Calculated properties

Calculations on MoWTaP3 [R3, rhombohedral] with SevenNet-0 (machine-learned potential) (remark: without LO-TO splitting) yield an ω_max(Γ) of 323 cm-1.
Calculations on GaB5N5As [P3m1, trigonal] with GFN1-xTB (tight binding) yield a D(E) averaged from about 0.4 eV below to about 0.4 eV above EF of 0.347 states/eV per atom.
With GFN1-xTB (tight binding), we obtain for InGa2P3 [P3m1] (-3.6% biaxial strain in the (11-20) plane, other dimensions held) a lowest zone-center optical phonon frequency (negative if imaginary) of 39.74 cm-1.
Calculations on quadruple perovskite calcium copper titanate (+1.5% biaxial strain in the (111) plane, other dimensions held) with PBEsol yield a total magnetic moment per atom of 0.1 μB per atom.
Calculations on Ni2PdCo2 [R-3m, rhombohedral] with r²SCAN yield a D(E) averaged from about 0.2 eV below to about 0.2 eV above EF of 1.067 states/eV per atom, a spin polarization around the Fermi energy of -74.16 % and a largest on-site spin moment of 1.982 μB.
With HSE06@PBE, we obtain for Hf3GeO8 [Pmm2] (at 12 GPa) a calculated lowest direct bandgap of 4.017 eV.
Calculations on rock-salt TiN [Fm-3m] with PBE yield a c44 of 167.7 GPa, a ν (Hill average) of 0.224, a longitudinal sound speed in the polycrystalline material of 9.950 km/s, a transverse wave speed cT in a polycrystalline solid of 5.936 km/s and a ΘD (elastic) of 920.8 K. As measured, it has a C44 of 163 GPa (cubic), a Poisson's ratio of 0.25, a longitudinal speed of sound of 9.4 km/s (Brillouin scattering), a transverse speed of sound of 5.72 km/s (Brillouin scattering) and a Debye temperature of 636 K (B1, calorimetric, computed per mole of metal atoms only, low-temperature specific heat).
Calculations on AgZnPt2 [P4/mmm, tetragonal] (-3% biaxial strain in the (001) plane) with PBE yield a volume of 15 Å3/atom.
Calculations on Hg2Au3 [C2/m, monoclinic] with LDA (VWN) yield a D(E) averaged from about 0.2 eV below to about 0.2 eV above EF of 0.277 states/eV per atom.
Calculations on AlInN2 [Pna21, orthorhombic] (-1% uniaxial strain along [010]) with LDA yield an electron effective mass m* of 0.21 m₀.
Calculations on NiAgPCl [R3m, rhombohedral] with WC yield an average Fermi velocity of 2.343 10⁵ m/s.
Calculations on ZrSSe [R3m, rhombohedral] (on the lattice of MoSSe) with PBE yield a D(E) averaged from about 0.2 eV below to about 0.2 eV above EF of 0.716 states/eV per atom and an average Fermi velocity of 2.487 10⁵ m/s.
With LDA, we obtain for TiRbSSe [Pmm2, orthorhombic] (on the lattice of KTiSSe) a D(E) averaged from about 0.2 eV below to about 0.2 eV above EF of 0.793 states/eV per atom, an average Fermi velocity of 1.484 10⁵ m/s, a spin polarization around the Fermi energy of 54.44 % and a largest on-site spin moment of 0.568 μB.
With RPBE, we obtain for Pt6Nb7 [R-3m, rhombohedral] a D(E) averaged from about 0.4 eV below to about 0.4 eV above EF of 0.892 states/eV per atom.
With PBEsol, we obtain for Cd5S2Se2Te [R-3m, rhombohedral] a calculated bandgap energy of 0.0 eV.
Calculations on Bi2Cd3 [Pn-3m, cubic] with PBE yield a volume of 35 Å3/atom.
Calculations on ZnMgO2 [C2/m, monoclinic] (+1% uniaxial strain along [010]) with rigid-ion Morse (force field) yield an elastic strain energy of 0.762 meV atom⁻¹ and a σ_uniaxial (tensile > 0) of 2.620 GPa.
Calculations on CoFeO2 [P2/m, monoclinic] with PBEsol yield an a-axis length of 3.121 Å, a unit-cell edge length b of 2.789 Å, a cell length c of 4.181 Å, a crystallographic density Dx of 6.775 g/cm3, an avg. NN distance rNN of 2.091 Å and a cell angle beta (conventional cell) of 98.70 degrees.
With LDA, we obtain for Ge3Si [P-6m2] (+2% uniaxial strain along [0001]) (remark: without LO-TO splitting) an ω_max(Γ) of 448 cm-1.
Calculations on HfZr3C4 [Pm-3m] (+2% uniaxial strain along [111]) with AM05 yield a volume of 13 Å3/atom.
With WC, we obtain for Al2InPAs2 [Imm2, orthorhombic] (remark: doubtful: it includes the strain energy of another functional's geometry) a formation energy from the elements of -0.4 eV per atom.
With r²SCAN, we obtain for AlTa3C2 MAX phase (-2.4% biaxial strain in the (10-10) plane) a volume of 13 Å3/atom. Experimentally, unstrained AlTa3C2 (P63/mmc) has a volume of 13.18 Å³/atom (293 K, diffraction).
With PBE, we obtain for Fe2Co3Ag3 [P4mm] (+1.5% uniaxial strain along [001]) a D(E) averaged from about 0.2 eV below to about 0.2 eV above EF of 0.776 states/eV per atom and a largest on-site spin moment of 2.865 μB.
Calculations on SnO [Cmc21] with HSE06@PBE yield a calculated lowest direct bandgap of 2.384 eV. In the lab, SnO (P4/nmm) shows a smallest direct gap of 2.27 eV.